r²SCAN predicts that rock-salt CsF (+3% (001) biaxial strain, out-of-plane dimension fixed) (remark: without LO-TO splitting) has a maximum zone-center phonon frequency (no LO-TO splitting) of 128 cm^-1. When CsF (Fm-3m) is measured, the highest zone-centre phonon is 127 cm⁻¹ (film, far-infrared transmission).

HSE predicts that a sheet of InB2N3 (+1.5% uniaxial strain in its plane, at right angles to a shortest lattice vector) has a VBM depth below vacuum of 5.93 eV.